Computed values

| Compound | Space group | Theory | Result | experiment |
|---|---|---|---|---|
| CaSn2Br6 | C2/m | r2SCAN+rVV10 shifted to the HSE06 gap | principal refractive index at 589 nm (axis inclined 22° to c) 2.26; n(589 nm) at 19° from the a axis 2.35; refractive index at 589 nm for light polarized along b 2.37 | - |
| CuGeO3 | P-1 | r2SCAN shifted to the HSE06 gap | principal refractive index at 589 nm (axis inclined 24° to c) 1.82; principal refractive index at 589 nm (28° from b) 1.96; n(589 nm) at 51° from the a axis 1.99 | - |
| C18H18SiSn | P-1 | r2SCAN+rVV10 shifted to the HSE06 gap | principal refractive index at 589 nm (45° from b) 1.78; n(589 nm) at 27° from the a axis 1.85; n (λ = 589 nm, E along another direction 45° from b) 1.93 | - |
| C16H13BrN4O4S | P-1 | r2SCAN+rVV10 shifted to the HSE06 gap | n(589 nm) at 38° from the a axis 1.63; principal refractive index at 589 nm (45° from b) 2.05; principal refractive index at 589 nm (axis inclined 35° to c) 2.98 | - |
| Ti2Si2O7 | C2/m | r2SCAN+U shifted to the HSE06 gap | refractive index at 589 nm normal to the ab plane 1.83; refractive index at 589 nm for light polarized along b 1.85; refractive index at 589 nm for light polarized along a 1.89 | - |
| Ba3Cr2O8 | Cc | r2SCAN+U shifted to the HSE06 gap | refractive index at 589 nm for light polarized along b 2.14; principal refractive index at 589 nm (axis inclined 37° to c) 2.17; n(589 nm) at 51° from the a axis 2.20 | - |
| PbZr(BO3)2 | R-3c | r2SCAN shifted to the HSE06 gap+SOC | ordinary refractive index at 589 nm 2.03; refractive index along the c axis at 589 nm 1.96 | - |
| In2PaTaO8 | Cmmm | r2SCAN shifted to the HSE06 gap | refractive index at 589 nm for light polarized along a 2.14; refractive index at 589 nm for light polarized along b 1.98; refractive index along the c axis at 589 nm 2.18 | - |
| RbSb2 | C2/m | r2SCAN+rVV10 shifted to the HSE06 gap | n(589 nm) at 20° from the a axis 3.00; principal refractive index at 589 nm (axis inclined 36° to c) 4.01; refractive index at 589 nm for light polarized along b 4.45 | - |
| C36H30I2P2Pd | P-1 | r2SCAN+rVV10 shifted to the HSE06 gap | principal refractive index at 589 nm (axis inclined 47° to c) 1.94; n(589 nm) at 46° from the a axis 1.97; principal refractive index at 589 nm (17° from b) 1.98 | - |
| ordered PbZr0.4Ti0.6O3 | Pmm2 | r2SCAN shifted to the HSE06 gap | refractive index at 589 nm for light polarized along a 2.40; refractive index at 589 nm for light polarized along b 2.42; refractive index along the c axis at 589 nm 2.41 | PbZr0.4Ti0.6O3 (alloy, P4mm): refractive index = 2.5 (film, at 800 nm, ellipsometry) |
| NaAc2TaS6 | R-3 | r2SCAN+rVV10 shifted to the HSE06 gap | ordinary refractive index at 589 nm 3.15; refractive index along the c axis at 589 nm 3.61 | - |
| Bi3V16O32 | P1 | r2SCAN+U shifted to the HSE06 gap | principal refractive index at 589 nm (45° from b) 2.24; n(589 nm) at 30° from the a axis 2.45; principal refractive index at 589 nm (axis inclined 46° to c) 2.73 | - |
| ordered AgI0.25Br0.75 | I-42m | r2SCAN+rVV10 shifted to the HSE06 gap | ordinary refractive index at 589 nm 2.14; refractive index along the c axis at 589 nm 2.15 | - |
| Eu(SCN)2 | C2/c | r2SCAN shifted to the HSE06 gap | principal refractive index at 589 nm (axis inclined 36° to c) 1.81; n(589 nm) at 35° from the a axis 2.13; refractive index at 589 nm for light polarized along b 2.30 | - |
| ordered Mg0.5Zn0.5Se | P3m1 | r2SCAN shifted to the HSE06 gap | ordinary refractive index at 589 nm 2.62; refractive index along the c axis at 589 nm 2.68 | - |
| PmF3 | I4/mmm | r2SCAN shifted to the HSE06 gap | ordinary refractive index at 589 nm 1.70; refractive index along the c axis at 589 nm 1.68 | - |
| tetragonal SrC2 | I4/mmm | r2SCAN shifted to the HSE06 gap | ordinary refractive index at 589 nm 1.79; refractive index along the c axis at 589 nm 2.08 | - |
| C7H10CoN2O11 | P-1 | r2SCAN+U+rVV10 shifted to the HSE06 gap | n(589 nm) at 19° from the a axis 1.57; principal refractive index at 589 nm (36° from b) 2.00; principal refractive index at 589 nm (axis inclined 34° to c) 2.45 | - |
| C10H10F6N2PPd | P-1 | r2SCAN+rVV10 shifted to the HSE06 gap | principal refractive index at 589 nm (axis inclined 18° to c) 1.69; n(589 nm) at 41° from the a axis 1.92; principal refractive index at 589 nm (25° from b) 2.22 | - |
| LiCeF5 | I41/a | r2SCAN shifted to the HSE06 gap | ordinary refractive index at 589 nm 1.73; refractive index along the c axis at 589 nm 1.71 | - |
| RaMg2Sb2 | P-3m1 | r2SCAN+rVV10 shifted to the HSE06 gap | ordinary refractive index at 589 nm 3.96; refractive index along the c axis at 589 nm 4.32 | - |
| Li2AgNpCl8 | P-1 | r2SCAN+rVV10 shifted to the HSE06 gap | refractive index along the c axis at 589 nm 0.99; principal refractive index at 589 nm (22° from b) 1.81; n(589 nm) at 35° from the a axis 1.96 | - |
| Cs2EuI2Cl2 | I4/mmm | r2SCAN+rVV10 shifted to the HSE06 gap | ordinary refractive index at 589 nm 1.71; refractive index along the c axis at 589 nm 1.73 | - |
| ilmenite-type ZnTiO3 | R-3 | r2SCAN shifted to the HSE06 gap | ordinary refractive index at 589 nm 2.32; refractive index along the c axis at 589 nm 2.15 | - |
| Ba3GaS4Br | Pnma | r2SCAN+rVV10 shifted to the HSE06 gap | refractive index at 589 nm for light polarized along a 2.23; refractive index at 589 nm for light polarized along b 2.26; refractive index along the c axis at 589 nm 2.21 | - |
| RaSi4O9 | P-6c2 | r2SCAN shifted to the HSE06 gap | ordinary refractive index at 589 nm 1.66; refractive index along the c axis at 589 nm 1.65 | - |
| hexagonal YFeO3 | P63cm | r2SCAN+U shifted to the HSE06 gap | ordinary refractive index at 589 nm 2.13; refractive index along the c axis at 589 nm 2.16 | - |
| SrBeAsF | P4/nmm | r2SCAN shifted to the HSE06 gap | ordinary refractive index at 589 nm 2.84; refractive index along the c axis at 589 nm 2.47 | - |
| LiCuScF6 | P42nm | r2SCAN shifted to the HSE06 gap | ordinary refractive index at 589 nm 1.48; refractive index along the c axis at 589 nm 1.49 | - |
| PdRuBr6 | C2/m | r2SCAN+rVV10 shifted to the HSE06 gap | principal refractive index at 589 nm (35° from b) 2.85; n(589 nm) at 51° from the a axis 3.11; principal refractive index at 589 nm (axis inclined 28° to c) 3.44 | - |
| MgSbSe2Br | C2/m | r2SCAN+rVV10 shifted to the HSE06 gap | principal refractive index at 589 nm (axis inclined 33° to c) 2.72; n(589 nm) at 32° from the a axis 3.36; refractive index at 589 nm for light polarized along b 3.39 | - |